Crystal, Symmetry, System, Theory, Remark, Result, experiment
CsCl-type MgTl, -, -, r²SCAN, -, density of states N(E) averaged over approximately E_F ± 0.4 eV 0.333 states/eV per atom, -
HfO2, P42/nmc, "N substituting for O, under +1% of biaxial strain in the (001) plane, 25% N", PBE, -, net spin magnetization integrated over the cell 1 μ_B; maximum atom-resolved spin moment 0.504 μ_B, -
monoclinic TiTaSi₄, C2, "Sn dopant on a Si site (SnSi) (site 1 of 4), 1/20 substitution", PBEsol, -, density of states N(E) averaged over approximately E_F ± 0.4 eV 0.415 states/eV per atom, -
antifluorite diberyllium boride, -, -, PBE, -, cell volume per atom 8.0 Å³/atom, volume = 8.49 Å³/atom (diffraction)
rhombohedral PbSnBr₂I₂, R3m, "neutral Br-on-I antisite (BrI) (next to 3 Sn), 24-atom cell, μ_i = μ_i(pure element)", PBE, doubtful: it includes the strain energy of another functional's geometry, defect formation energy -0.36 eV, -
MgCdZn2O4, Amm2, "(010) surface, 11.8 Å film", CHGNet 0.3.0 (machine-learned potential), -, surface formation energy 1.72 J/m^2, -
monoclinic SnGe₂Te₃(010) slab, Cm, 6.5 Å thick, TPSS, -, ionization energy 4.82 eV, -
In2AlNP2, P3m1, "(11-20) surface, 3.8 Å film", PBEsol, -, surface formation energy 0.60 J/m^2, -
monoclinic NaLiC₂, C2, -, PBE0@PBE, -, theoretical largest E_g near the Fermi energy 5.393 eV; theoretical highest occupied to lowest unoccupied eigenvalue gap 5.393 eV, -
YScSi2O7, C2, "neutral O interstitial, 33-atom cell, from the pure elements", r²SCAN, -, defect formation energy 1.76 eV, -
rhombohedral GaAlN₂(112̄0) slab, R3m, 7.8 Å thick, HSE06, -, ionization energy 6.25 eV, -
trigonal MgPb₂Br₆, P3̄1m, -, PBEsol, -, cell volume per atom 31.6 Å³/atom, -